First-principles data

In experiments on the (110) surface of Mo (Im-3m), the work function is 4.95 eV ((110) face).
Q: What does DFT-PBE give for the (110) surface of Mo in Im-3m (6.7 Å film)?
A: The work function is 4.7 eV.

Q: What does DFT-PBEsol give for TaNb2N3 in No. 187?
A: The volume is 11 Å³ per atom.